{"compound": "SnHfPb₂O₆", "space_group": "P4mm, #99", "system": "(001) in-plane biaxial strain of -1%", "method": "PET-OMAD-S (machine-learned potential)", "strain energy [meV/atom]": 2.194, "mean in-plane stress (negative in compression) [GPa]": -2.529}
{"compound": "NaLiAl2O4", "space_group": "C2/m", "system": "+1.2% shear strain between [001] and [010]", "method": "r2SCAN", "calculated direct band gap [eV]": 6.547}
{"compound": "SnNaCsN₂", "space_group": "P-4m2, #115", "method": "PBEsol", "remark": "doubtful", "D(E) averaged from about 0.2 eV below to about 0.2 eV above E_F [states/eV per atom]": 0.061}
{"compound": "Fe₂Mn", "space_group": "C2/m, #12", "system": "ε_biax = -2.4% in the (010) plane, all other strains zero", "method": "PBEsol", "remark": "doubtful", "strain energy [meV/atom]": 20.23}
{"compound": "PbSi₄C₅", "space_group": "P3m1, #156", "method": "PET-OMat-S (machine-learned potential)", "elastic stiffness constant C44 [GPa]": 102.6, "ν_VRH": 0.195, "polycrystalline longitudinal sound velocity [km s⁻¹]": 8.028, "aggregate shear-wave velocity V_S [km s⁻¹]": 4.940, "Θ_D (elastic) [K]": 710.0}
{"compound": "ordered BaZr₀.₅Ti₀.₅O₃", "space_group": "P4/mmm, #123", "system": "-2% uniaxial strain parallel to [110]", "method": "PBE", "calculated direct band gap [eV]": 1.931}
{"compound": "paraguanajuatite (Bi₂Se₃)", "method": "HSE06", "calculated band gap E_g [eV]": 0.56, "expt.": "band gap = 0.35 eV (rhombohedral alpha)"}
{"compound": "L10 GaTi", "space_group": "P4/mmm, #123", "system": "ε = +2.4% along [001], all other strain components zero", "method": "PBEsol", "remark": "without LO-TO splitting", "highest phonon wavenumber at q = 0 (without LO–TO splitting) [cm^-1]": 255}
{"compound": "Ge₂SiN₄", "space_group": "Cc, #9", "method": "PBE", "calculated band gap E_g [eV]": 2.27}
{"compound": "CuLiIBr", "space_group": "P3m1, #156", "method": "GW (G0W0 from PBE)", "calculated band gap E_g [eV]": 2.83}
{"compound": "G-phase Ni₁₆Mn₆Ge₇", "method": "PBE", "a [angstrom]": 11.32, "expt.": "a = 11.41 Å (Mg6Cu16Si7 type, x-ray diffraction)"}
{"compound": "FeCoAl2As2", "space_group": "R-3m", "method": "PBE", "D(E) averaged from about 0.2 eV below to about 0.2 eV above E_F [states/eV per atom]": 0.667, "spin polarisation in the vicinity of the Fermi level [%]": -30.14, "largest on-site spin moment [μB]": 0.374}